DFT results

* orthorhombic GaAl₂PAs₂(010) surface (Imm2), 6.0 Å film: HSE06@PBE calculated bandgap 1.12 eV
* trigonal In₃Ga₂AlN₆ (P3m1), germanium on the indium site (Ge_In) (site 3 of 3), 1 in 9: LDA (remark: doubtful: it includes the strain energy of another functional's geometry) substitution energy E_sub -0.69 eV
* trigonal ScCuS₂(112̄0) surface (P3m1), 5.6 Å film: HSEsol calculated smallest valence-to-conduction band gap at the same k-point 2.121 eV; vs experimental value: bulk ScCuS2 (P3m1): smallest direct gap 2.3 eV (optical absorption)
* rhombohedral WSTe (R3m): LDA calculated bandgap 0.51 eV
* TaN (P-62m), (10-10) surface, 12.0 Å film: AM05 (remark: doubtful: it includes the strain energy of another functional's geometry) surface energy 3.12 J/m²
* rhombohedral GeIn₂Te₄ (R3̄m), 2D sheet, 2 layers: r²SCAN+rVV10 vacuum work function 5.32 eV
* monoclinic WSeS (Cm): PBE+D3(BJ) total (electronic + ionic) dielectric constant 12.6
* Cs4Te5Se (Cm): revPBE (remark: doubtful: it includes the strain energy of another functional's geometry) ΔE_mix vs. Cc Cs₂Te₃ and Cc Cs₂Se₃ 16.90 meV atom⁻¹
* rhombohedral ordered Mg₀.₅Hg₀.₅Te (R3m): PET-OMAD-S (machine-learned potential) average volume per atom 33.9 Å³/atom
* orthorhombic SnPb₂Se₂Te(100) surface (Immm), 4.3 Å film: WC ionization potential (IP) 4.07 eV
* hexagonal TaSSe (P6₃mc), 2D sheet, 1 layer: LDA (remark: doubtful) vacuum work function 5.93 eV
* Sn2GeSiO8 (Imm2), Bi substituting for Sn (site 2 of 2), 25% Bi: r2SCAN cell parameter a 6.517 Å, unit cell dimension b 6.495 Å, unit-cell edge length c 6.081 Å, average bond length at the dopant site (6 nearest neighbors) 2.148 Å, ΔV_atom/V_atom 3.502 %
* baddeleyite-type TaNO, neutral nitrogen vacancy defect (v_N), 24-atom cell, from the pure elements: PBEsol (remark: doubtful: it includes the strain energy of another functional's geometry) defect formation enthalpy ΔH_f 3.32 eV
* PdIr3Co6 (Pm): RPBE mean density of states in a window of roughly ±0.4 eV centred on E_F 1.210 states/eV per atom, spin polarization around the Fermi energy -33.75 %, maximum local spin moment 1.833 μ_B
* monoclinic IrPtGeSi (Pm), zinc on the platinum site (Zn_Pt) (10-fold site), under -1.5% of biaxial strain in the (001) plane (on the ordered crystal's own axes), 12.5% Zn: vdW-DF-C09 mean density of states in a window of roughly ±0.4 eV centred on E_F 0.229 states/eV per atom
* trigonal In₂BAs₃ (P3m1): PBE cell parameter a 4.060 Å, unit-cell edge length c 10.15 Å, density ρ 5.330 g/cc, mean nearest-neighbour distance 2.385 Å, smallest interatomic separation 2.061 Å